Rb2NiV2O7 (#18) by PBE+U → net moment 0.17 μB/atom
MoNi (#166), with the lattice vectors of MoCu by PBEsol → net moment 0.00 μB/atom
NaLaMn2O6 (#123), under uniaxial strain of -0.8% in the [110] direction by PBEsol (remark: not the ground state) → net moment 0.60 μB/atom
VFe (#65), with the lattice vectors of MoFe by PBEsol → net moment 0.00 μB/atom; vs experiment: unstrained VFe (Pm-3m): saturation moment per atom = 0.41 μB (saturation magnetisation)